Simulation summary

Compound; Symmetry; System; experimental value; Theory; Remark; Ionization potential [eV]
In2Al3GaSe4S2; -; sheet; -; GGA-PBE; -; 5.97
rhombohedral Br1 Cl1 K2 (11-20) surface; R-3m, No. 166; 6.8 Å thin film; -; PBE+D3(BJ); -; 5.50
3R-MoS2; -; two-dimensional crystal, 4L; MoS2 (2H monolayer, P63/mmc): ionisation energy = 6.02 eV (monolayer, UPS); LDA; doubtful; 5.27
YNbO4; P2/c; (001) surface, 13.1 Å film; -; PW91; -; 7.24
rutile SnO2; P42/mnm; (100) surface, 4.8 Å film; SnO2 (rutile, P42/mnm): ionisation energy = 8.5 eV; LDA; -; 8.12
In1 N1 (10-10) surface; -; 6.1 Å thin film; -; GGA-PBE; -; 5.01
trigonal Al2 As1 Ga1 P2 (11-20) surface; P3m1, No. 156; 5.9 Å thin film; -; HSE06+D3(BJ); -; 5.92
rutile MgF2 (101) surface; P42/mnm, No. 136; 10.3 Å thin film; -; GGA-PBEsol; -; 8.36
tetragonal In1 N2 Sc1 (110) surface; P4/mmm, No. 123; 9.1 Å thin film; -; GGA-PBEsol; -; 3.89
ferroelectric LiNbO3 (11-20) surface; -; 10.3 Å thin film; -; GGA-PBEsol; -; 6.99
Sn2ZnO3; P21/m; sheet, 2 layers; -; PBE+D3; -; 4.23
monoclinic Mg2 O3 Zn1 (100) surface; P21/m, No. 11; 5.1 Å thin film; -; HSE06@PBE; -; 7.73
trigonal F6 Rb2 Sn1 (10-10) surface; P-3m1, No. 164; 5.4 Å thin film; -; LDA; -; 7.21
chalcopyrite AgGaSe2; I-42d; (110) surface, 6.4 Å film; -; GGA-PBE; -; 5.73
antifluorite Mg2Sn (111) surface; Fm-3m, No. 225; 11.8 Å thin film; -; GGA-PBEsol; -; 3.45
S2 W1; -; two-dimensional crystal; -; HSE06; -; 6.10